| Formula | Symmetry | Case | measured | Functional | Remark | Result |
|---|---|---|---|---|---|---|
| NiAsS₃ | #12 | using the NiPS₃ cell parameters | - | LDA | - | near-Fermi-level density of states (DOS, window half-width ≈ 0.2 eV) 0.748 states/eV per atom |
| zinc-blende AlAs | F-43m | -0.5% biaxial strain in the (001) plane | - | GGA-PBE | - | reciprocal of the direction-averaged inverse hole effective mass 0.229 m0; ΔE vs. the undeformed cell 0.415 meV/atom; mean biaxial stress (tension positive) -0.542 GPa |
| PdSn₄ | #68 | under biaxial strain of -1.5% in the (100) plane | - | GGA-PBE | - | ΔE vs. the undeformed cell 3.492 meV/atom; mean biaxial stress (tension positive) -1.519 GPa |
| MgZnO₂ | #164 | under uniaxial strain of -1.2% in the [11-20] direction | - | rigid-ion Morse (force field) | - | lowest optical phonon frequency at Γ (imaginary shown as negative) 90.17 cm-1 |
| CsScMo₂O₈ | #164 | under uniaxial strain of -1% in the [1-100] direction | - | r²SCAN | - | ΔE vs. the undeformed cell 0.410 meV/atom; uniaxial stress (+ tensile, − compressive) -0.644 GPa |
| ZrSnSe₄ | #65 | at a pressure of 6 GPa | - | r²SCAN | - | unit cell dimension a 8.773 Å; cell length b 8.870 Å; c lattice constant 3.862 Å; D_calc 5.811 g/cc; mean nearest-neighbour (NN) spacing 2.607 Å; shortest Se–neighbor distance in the first coordination shell 2.605 Å |
| CoCu | #166 | - | - | PET-OMat-S (machine-learned potential) | - | lowest optical phonon frequency at Γ (imaginary shown as negative) 126.7 cm-1 |
| VPtSe₄ | #10 | - | - | LDA | - | magnetic moment 0.20 μB per atom |
| zinc-blende HfN | - | - | - | r²SCAN | - | near-Fermi-level density of states (DOS, window half-width ≈ 0.2 eV) 0.297 states/eV per atom; average Fermi velocity 7.850 10⁵ m/s |
| CrBr₂ | #12 | at a pressure of 3 GPa | - | r2SCAN+rVV10 | not the ground state | magnetic moment 1.33 μB per atom |
| Ga₅P₃As₂ | #160 | under biaxial strain of -2.25% in the (0001) plane | - | vdW-DF2 | - | ΔE vs. the undeformed cell 10.89 meV/atom; mean biaxial stress (tension positive) -3.381 GPa |
| BaPbHf₂O₆ | #25 | - | - | SevenNet-0 (machine-learned potential) | - | compression modulus 146 GPa |
| WGeSi | #8 | under biaxial strain of -1% in the (001) plane | - | PET-OMat-S (machine-learned potential) | - | volume 14.3 Å^3/atom |
| HfZr₂TiO₈ | #111 | at a pressure of 5 GPa | - | GGA-PBEsol | - | volume 10.5 Å^3/atom |
| paraelectric LiNbO3 | R-3c | at 8 GPa | LiNbO3 (trigonal, R3c) at ambient pressure: band gap 4.0 eV | HSE06@PBE | - | theoretical E_g 4.64 eV |
| Sn₂Ge₂Se₃Te | #6 | under biaxial strain of +1.5% in the (001) plane | - | rev-vdW-DF2 | - | longest Ge bond length in the first coordination shell 2.830 Å; lattice strain perpendicular to the (001) planes -0.686 % |
| ZrTiO₄ | #119 | - | ZrTiO4 (alloy, Pbcn): band gap 3.65 eV (diffuse reflectance at room temperature) | GGA-PBE | - | theoretical lowest direct band-gap energy E_dir 2.562 eV |
| Ga₅AlN₆ | #146 | - | - | HSE | - | theoretical E_g 3.59 eV |
| LuGaSb | Imma | - | - | MACE-MPA-0 (machine-learned potential) | doubtful: it relaxed to a cell whose proportions differ from the given one's by over 8% | G_Hill 17.25 GPa; Hill-averaged Young's modulus 45.88 GPa |
| alpha-SnO | #129 | - | - | PBE+D3(BJ) | - | near-Fermi-level density of states (DOS, window half-width ≈ 0.2 eV) 0.034 states/eV per atom |
| Ni₂PAs | #187 | under biaxial strain of +3% in the (0001) plane | - | r²SCAN | - | near-Fermi-level density of states (DOS, window half-width ≈ 0.2 eV) 0.509 states/eV per atom |
| h-BN | - | (0001) plane strained biaxially by +2.4%, remaining dimensions unchanged | - | r²SCAN | doubtful | reciprocal of the direction-averaged inverse hole effective mass 1.013 m0 |
| Mo₂Se₃Te | #156 | under biaxial strain of -0.75% in the (0001) plane | - | PBE+D3(BJ) | doubtful | average high-frequency dielectric constant 15.62; mean long-wavelength refractive index 3.952 |
| VPt2Pd | P21/m | - | - | GGA-PBE | - | magnetic moment 0.00 μB per atom |